First-principles data

| crystal | space group | system | theory | remark | result | experimental value |
|---|---|---|---|---|---|---|
| orthorhombic WMoSi4 | Cmmm, no. 65 | - | PET-MAD-S 1.6 (machine-learned potential) | - | Hill shear modulus 176.3 GPa; Hill-averaged Young's modulus 407.5 GPa; Voigt-Reuss-Hill Poisson ratio ν_VRH 0.156; polycrystalline longitudinal elastic wave velocity vl 7.277 km/s; transverse acoustic velocity vT in polycrystalline form 4.647 km/s; θD from elastic constants 641.8 K | - |
| tetragonal lutetium nickel borocarbide | I4/mmm, no. 139 | - | PET-OMAD-S (machine-learned potential) | - | C44 56.58 GPa; Voigt-Reuss-Hill Poisson ratio ν_VRH 0.328; polycrystalline longitudinal elastic wave velocity vl 5.764 km/s; transverse acoustic velocity vT in polycrystalline form 2.915 km/s; θD from elastic constants 447.6 K | C44 = 59.7 GPa (77 K, ultrasonic phase method), Debye temperature = 360 K (calorimetric, specific heat) |
| dolomite CaMgC2O6 | - | at 12 GPa | PBE | - | theoretical Eg^dir 5.580 eV | - |
| cubic cadmium oxide | Fm-3m, no. 225 | +1.5% biaxial strain in (111), no Poisson relaxation | PBEsol | doubtful | density of states within about 0.2 eV of the Fermi energy 0.048 states/eV per atom | - |
| Sr | Fm-3m | - | PBEsol | - | Hill shear modulus 6.45 GPa; Hill-averaged Young's modulus 16.53 GPa; C11 15.71 GPa; C12 11.01 GPa; C44 12.33 GPa; Voigt-Reuss-Hill Poisson ratio ν_VRH 0.281 | shear modulus = 6.03 GPa, Young's modulus = 15.69 GPa (fcc), C11 = 14.7 GPa (single crystal, 298 K), C12 = 9.9 GPa (single crystal, 298 K), C44 = 9.9 GPa (from measured phonon spectra), Poisson's ratio = 0.28 (fcc, polycrystal, derived from measured elastic moduli) |
| β-lanthanum | - | - | PBE | - | C44 19.71 GPa; Voigt-Reuss-Hill Poisson ratio ν_VRH 0.252; polycrystalline longitudinal elastic wave velocity vl 2.678 km/s; transverse acoustic velocity vT in polycrystalline form 1.543 km/s; θD from elastic constants 153.3 K | C44 = 18 GPa (fcc), Poisson's ratio = 0.28 (fcc, polycrystal, derived from measured elastic moduli), Debye temperature = 142 K (β, fcc); La (α, P63/mmc): longitudinal speed of sound = 2.77 km/s, transverse speed of sound = 1540 m/s |
| tetragonal TaGeSi | P4/nmm, no. 129 | - | PBEsol | - | density of states within about 0.2 eV of the Fermi energy 0.272 states/eV per atom; isotropically averaged Drude plasma energy 5.523 eV; ab-plane unscreened plasma frequency 5.907 eV; c-axis unscreened plasma energy 4.664 eV; bulk resistivity × MFP, directional mean 13.56 10⁻¹⁶ Ω m²; basal-plane ρλ 12.31 10⁻¹⁶ Ω m² | - |
| tetragonal TlCd | P4/mmm, no. 123 | - | AM05 | - | density of states within about 0.4 eV of the Fermi energy 0.420 states/eV per atom | - |
| macedonite (lead titanate) | - | - | PBEsol | - | lowest zone-centre optic mode frequency (negative when imaginary) 92.52 1/cm | - |
| trigonal TaNbSi | P3m1, no. 156 | - | r2SCAN | - | lowest zone-centre optic mode frequency (negative when imaginary) 137.2 1/cm; phonon-limited basal-plane resistivity at 300 K 18.72 μΩ-cm; phonon-limited resistivity along the c axis at 300 K 29.14 μΩ-cm; λ 0.439; mean free path le of conduction electrons at 300 K 7.657 nm | - |
| Mg3ZnS4 | P-43m | - | PBEsol | - | theoretical Eg 2.86 eV | - |
| beta-lithium antimonide | - | - | PBEsol | without LO-TO splitting | highest Γ-point phonon frequency 344 1/cm | - |